Calculated properties

Crystal & Space group & Functional & Remark & Result & measured \\
\hline
NaCl-type HfC & - & rev-vdW-DF2 & - & C33 534 GPa; C44 171 GPa; C66 171 GPa & C44 180 GPa \\
CoB & Pnma & r2SCAN & - & net spin moment 0.00 μ_B/atom & - \\
PbFCl-type LaOCl & - & r²SCANh & - & mean atomic volume 19.6 A^3/atom & volume 19.46 Å³/atom (diffraction) \\
TmPt2 & Fd-3m & PBE0 & - & lattice parameter a 7.589 Å & a = 7.556 Å (diffraction) \\
CsTa3O6(SeO3)2 & P-3m1, trigonal & SCAN & - & lattice parameter a 5.536 Å; lattice constant c 10.672 Å & a = 5.515, c = 10.571 Å (293 K, diffraction) \\
cubic EuTiO3 & - & LDA & - & bulk modulus 211 GPa & bulk modulus 180.9 GPa (cubic perovskite, powder, 300 K, high-pressure x-ray diffraction) \\
beta-brass (CuZn) & - & RPBE & - & mean atomic volume 13.5 A^3/atom & volume 12.77 Å³/atom (diffraction) \\
ZnTe & F-43m & r²SCAN, corrected for spin-orbit coupling & - & computed E_g^dir 1.51 eV & band gap 2.3 eV (zincblende) \\
Cu & Fm-3m & BLYP & - & C33 144 GPa; C44 53.5 GPa; C66 53.5 GPa & C44 75.5 GPa (fcc, single crystal, 298 K, adiabatic), C66 75.2 GPa (single crystal) \\
SmNbO4 & C2/c, monoclinic & revPBE & 4f levels left out & computed band gap 4.00 eV & band gap 4.95 eV (monoclinic fergusonite, powder, UV-vis diffuse reflectance) \\
Fe2B2O5 & P-1 & PBE & - & mean atomic volume 9.9 A^3/atom & - \\
C15 HfCo2 & - & r²SCAN+rVV10 & - & mean atomic volume 13.5 A^3/atom & volume 13.68 Å³/atom (diffraction) \\
cubic Dy2O3 & - & AM05 & - & mean atomic volume 14.7 A^3/atom & volume 15.01 Å³/atom (diffraction) \\
A15 Nb3Pb & Pm-3n, cubic & revTPSS & - & lattice parameter a 5.320 Å & a = 5.27 Å (diffraction) \\
Pt2B & P6_3/mmc, hexagonal & r²SCAN+rVV10 & - & mean atomic volume 12.7 A^3/atom & - \\
KOH & P2_1/c, monoclinic & HSE06+D3 & - & mean atomic volume 13.0 A^3/atom & volume 14.04 Å³/atom (diffraction) \\